DFT results

[r2SCAN] Os2SbAsTe2 (space group P21): rigidity modulus = 92 GPa, tensile modulus = 225 GPa
[r2SCAN] stillwellite-type SrBPO5: crystal density = 3.75 g/cm^3, formation energy with respect to competing phases = -25 meV per atom, E_coh = 6.10 eV per atom; vs experiment: density 3.77 g/cm³ (trigonal, experimental density)
[r2SCAN+U] trigonal BiMnTaO6 (space group P312): largest local moment = 2.63 Bohr magnetons, saturation magnetisation μ_0M_s = 0.00 T, energy advantage of parallel spin alignment over the best alternative arrangement = -2.6 meV per magnetic atom
[r2SCAN] cubic AlMo4S8 (space group F-43m): formation energy = -1.0 eV per atom
[PBEsol] orthorhombic UIrSi (space group Pnma) (remark: the magnetic order is undecided): largest local moment = 0.60 Bohr magnetons, saturation magnetisation μ_0M_s = 0.00 T, magnitude of the spin polarisation P at the Fermi energy = 0.0 %, energy advantage of parallel spin alignment over the best alternative arrangement = -4 meV per magnetic atom
[r2SCAN+rVV10] SiS2-type BeCl2: average volume per atom = 22 Å³/atom; vs experiment: volume 22.58 Å³/atom (diffraction)
[r2SCAN] trigonal Ca2LaH7 (space group P3m1): formation energy = -0.7 eV per atom
[r2SCAN+rVV10] hexagonal Ca2LaN2 (space group P6_3/mmc): formation energy = -1.2 eV per atom
[r2SCAN] monoclinic Sr2OsO5 (space group C2/m): ΔE for O2 release = 3.84 eV per molecule, first-stage gravimetric O2 release capacity = 3.6 %
[r2SCAN+rVV10] monoclinic CrBrCl2 (space group C2/m): average volume per atom = 24 Å³/atom
[PBE+U linear response, mean field] tetragonal Sr2FeTiO6 (space group P4/mmm), transition: Curie: mean-field Curie temperature from linear-response theory = 649 K
[r2SCAN] monoclinic WNi4Be (space group C2/m): net magnetic moment μ = 0.0 Bohr magnetons per atom